Computed values

Compound & Space group & Method & Remark & Result & observed \\
\hline
orthorhombic BaNiTiO4 & Fmm2 & r2SCAN+U & - & formation energy -2.76 eV per atom & - \\
orthorhombic NiSi (nickel monosilicide) & Pmmn & PBEsol+DMFT at 600 K with a fixed double counting & - & magnetic ions' share of the states at the poorer edge of the gap by DMFT, taken as 0 if there is no gap or a wide band sets it 0.00 % & - \\
SrCo4Al2Ge2 & P4/mmm & DFT (r2SCAN) & - & net magnetic moment 0.00 μB per atom & - \\
triclinic Zr3Se5 & P-1 & r2SCAN+rVV10 & - & density 5.76 g/cm³; energy above competing phases -7 meV/atom; cohesive energy 5.53 eV/atom; states at Fermi level 0.34 per eV per atom & - \\
HgZn4Se5 & C2 & r2SCAN+rVV10 & - & shear modulus 25 GPa; Young's modulus 67 GPa & - \\
Ga2TaO5 & P-1 & DFT (r2SCAN) & - & formation energy -2.42 eV per atom & - \\
YAlO3 & Imma & hybrid DFT (HSE06) & - & calculated least direct gap 6.02 eV & - \\
triclinic PdRuMoO6 & P-1 & DFT (r2SCAN) & - & formation energy -1.37 eV per atom & - \\
orthorhombic Al2ZrN3 & Cmc2_1 & DFT (r2SCAN) & - & net magnetic moment 0.00 μB per atom & - \\
monoclinic FeP3N6 & C2 & r2SCAN+rVV10 & - & largest atomic moment 3.70 μB; magnetisation 0.00 T; lead of parallel spins over the best other order -38 meV per magnetic atom & - \\
tetragonal AgZnAlO3 & P4/nmm & DFT (r2SCAN) & - & net magnetic moment 0.00 μB per atom & - \\
tetragonal Ni2Pd5Zn & I4/mmm & DFT (r2SCAN) & - & largest atomic moment 1.05 μB; magnetisation 0.33 T; size of the spin polarisation at Fermi level 69 %; lead of parallel spins over the best other order 15 meV per magnetic atom & - \\
rhombohedral Cs2Fe2HfO3(PO4)2 & R32 & r2SCAN+U & - & shear modulus 36 GPa; Young's modulus 95 GPa & - \\
triclinic SrCu2Sn2Bi4 & P1 & DFT (r2SCAN) & - & formation energy -0.20 eV per atom & - \\
Nb12CrGa5C6 & P-62m & DFT (r2SCAN) & - & formation energy -0.53 eV per atom & - \\
tetragonal ScVGe & P4/nmm & DFT (r2SCAN) & - & density 5.48 g/cm³; cohesive energy 4.88 eV/atom; states at Fermi level 0.478 per eV per atom & - \\
monoclinic Al3VO7(110) & C2 & DFT (r2SCAN) & may be polar & surface energy 1.36 J/m² & - \\
CaAlSn & P63/mmc & DFT (r2SCAN) & - & volume 25.9 Å³ per atom & - \\
monoclinic Mg4CoFe10O20 & C2/c & r2SCAN+U & - & largest atomic moment 3.94 μB; magnetisation 0.09 T; lead of parallel spins over the best other order -211 meV per magnetic atom & - \\
monoclinic Gd3Nb4O3 & Cm & DFT (r2SCAN) & the magnetic order is undecided & largest atomic moment 7.72 μB; magnetisation 0.64 T; size of the spin polarisation at Fermi level 5 %; lead of parallel spins over the best other order -3 meV per magnetic atom & - \\
tetragonal Ir2Zn3Sn5 & P4/mmm & DFT (r2SCAN) & - & volume 20.1 Å³ per atom & - \\
Sr2AsI & R-3m & DFT (r2SCAN) & - & calculated band gap 1.84 eV & - \\
orthorhombic Bi2O3 (bismuth trioxide) & Pbcn & the learned potential PET-MAD, at its own relaxed structure and not DFT's & - & volume in a learned potential, at its own relaxed structure 17.60 Å³ per atom; formation energy in a learned potential, at its own relaxed structures -1.277 eV per atom; energy above rivals in a learned potential, at its own relaxed structures 6 meV per atom & Bi2O3 (P-421c): volume 16.91 Å³/atom (diffraction); Bi2O3 (P21/c): formation enthalpy -577 kJ/mol (298 K) \\
orthorhombic Cs4Ag2TaVS8 & F222 & hybrid DFT (HSE06) & - & calculated least direct gap 2.72 eV; density 3.85 g/cm³; energy above competing phases 1 meV/atom & - \\